DFT results

| formula | system | theory | density of states N(E) averaged over approximately EF ± 0.2 eV [states/eV per atom] | mean Fermi velocity ⟨vF⟩ [10⁵ m/s] | direction-averaged Drude plasma frequency [eV] | free-carrier plasma energy in the ab plane [eV] | c-axis Drude plasma frequency [eV] | ⟨ρλ⟩ (orientational average) [10⁻¹⁶ Ω m²] | expt. |
|---|---|---|---|---|---|---|---|---|---|
| bcc Ta | (001) in-plane biaxial strain of -0.5% | r²SCAN | 1.247 | 6.218 | 8.901 | 8.945 | 8.813 | 4.311 | unstrained Ta (Im-3m): plasma energy 6.2 eV, plasma energy 7.2 eV (295 K, Drude fit) |